Resistivity at 300 K: calculated and measured

### CaBi2 (Cmcm)
| source | value | notes |
|---|---|---|
| expt. | 47.34 μΩ cm | single crystal, 300 K, PPMS |
| DFT-PBEsol | 25.35 μΩ cm | calculated |
| PBEsol+SOC | 57 μΩ cm | calculated |

### orthorhombic OsB2
| source | value | notes |
|---|---|---|
| expt. | 36 μΩ cm | orthorhombic, ceramic, 300 K, four-probe ac resistivity |
| DFT-r2SCAN | 25.61 μΩ cm | calculated |
| DFT-PBEsol | 25.17 μΩ cm | calculated |

### Ti2AlN (P63/mmc)
| source | value | notes |
|---|---|---|
| expt. | 25 μΩ cm | MAX phase, 300 K, residual resistivity ratio 8.5 |
| phonons alone in r2SCAN, at 300 K | 17.93 μΩ cm | calculated |
| DFT-r2SCAN | 18.16 μΩ cm | calculated |
| DFT-PBEsol | 18.02 μΩ cm | calculated |

### Ti2S (Pnnm)
| source | value | notes |
|---|---|---|
| expt. | 300 μΩ cm | 293 K |
| DFT-PBEsol | 84 μΩ cm | calculated |

### Co2MnGe (Fm-3m)
| source | value | notes |
|---|---|---|
| expt. | 48 μΩ cm | L21 Heusler, 295 K, four-point contact |
| DFT-PBEsol | 11 μΩ cm | calculated |
| phonons alone in PBEsol, with the spins held in order, at 300 K | 11.04 μΩ cm | calculated |

### TiP-type ZrAs (P63/mmc)
| source | value | notes |
|---|---|---|
| expt. | 393 μΩ cm | powder, 300 K, four-lead |
| DFT-r2SCAN | 36.97 μΩ cm | calculated |
| DFT-PBEsol | 30.86 μΩ cm | calculated |

### YNi2B2C (I4/mmm)
| source | value | notes |
|---|---|---|
| expt. | 50 μΩ cm | polycrystal, 300 K, four-probe |
| expt. | 36 μΩ cm | single crystal, 300 K |
| DFT-r2SCAN | 34 μΩ cm | calculated |
| DFT-PBEsol | 29.18 μΩ cm | calculated |

### ZrSi2-type HfSi2
| source | value | notes |
|---|---|---|
| expt. | 60 μΩ cm | orthorhombic, 298 K |
| PBEsol+SOC | 17 μΩ cm | calculated |
| DFT-r2SCAN | 16.79 μΩ cm | calculated |
| the Boltzmann equation for a metal (on r2SCAN's electron-phonon coupling, with PBEsol's spin-orbit correction) | 18.2 μΩ cm | calculated |
| DFT-PBEsol | 15.98 μΩ cm | calculated |

### MoAlB MAB phase
| source | value | notes |
|---|---|---|
| expt. | 64 μΩ cm | single crystal, 300 K |
| expt. | 36 μΩ cm | polycrystal, 300 K, four-probe |
| expt. | 34.4 μΩ cm | ceramic, hot-pressed, up to 96.7% dense |
| DFT-PBEsol | 20.52 μΩ cm | calculated |
| DFT-r2SCAN | 21.79 μΩ cm | calculated |
| phonons alone in r2SCAN, at 300 K | 21.56 μΩ cm | calculated |

### FeGe2 (I4/mcm)
| source | value | notes |
|---|---|---|
| expt. | 167 μΩ cm | single crystal, along c, 295 K, AC resistance bridge |
| expt. | 72 μΩ cm | single crystal, in the basal plane, 295 K, AC resistance bridge |
| expt. | 80 μΩ cm | single crystal, in the basal plane, 295 K |
| DFT-PBEsol | 45 μΩ cm | calculated |
| phonons alone in PBEsol, with the spins held in order, at 300 K | 45.41 μΩ cm | calculated |

### kagome FeSn (P6/mmm)
| source | value | notes |
|---|---|---|
| expt. | 175 μΩ cm | single crystal, in the basal plane, 295 K, high end of the abstract's range over current directions |
| phonons alone in PBEsol, with the spins held in order, at 300 K | 29.66 μΩ cm | calculated |
| DFT-PBEsol | 30 μΩ cm | calculated |

### Cu3Au-type Mn3Pt
| source | value | notes |
|---|---|---|
| expt. | 65 μΩ cm | cubic L1_2, single crystal, 300 K, electrical transport |
| phonons alone in PBEsol, with the spins held in order, at 300 K | 16.03 μΩ cm | calculated |

### NiCo2S4 (Fd-3m)
| source | value | notes |
|---|---|---|
| expt. | 800 μΩ cm | 295 K, room-temperature literature value |
| expt. | 400 μΩ cm | spinel, 298 K |
| DFT-r2SCAN | 45 μΩ cm | calculated |

### B2 NiAl
| source | value | notes |
|---|---|---|
| expt. | 9.8 μΩ cm | CsCl structure, 298 K |
| expt. | 9.3 μΩ cm | 300 K |
| expt. | 8.4 μΩ cm | β, 298 K |
| DFT-r2SCAN | 5.48 μΩ cm | calculated |
| phonons alone in r2SCAN, at 300 K | 5.48 μΩ cm | calculated |
| DFT-PBEsol | 5.55 μΩ cm | calculated |

### ZrSiS (P4/nmm)
| source | value | notes |
|---|---|---|
| expt. | 15 μΩ cm | tetragonal layered, single crystal, in the basal plane, 300 K, electrical transport |
| DFT-r2SCAN | 19.18 μΩ cm | calculated |

### trigonal PtBi2 (P31m)
| source | value | notes |
|---|---|---|
| expt. | 76.8 μΩ cm | trigonal layered, single crystal, in the basal plane, 300 K, four-probe transport |
| DFT-r2SCAN | 56.17 μΩ cm | calculated |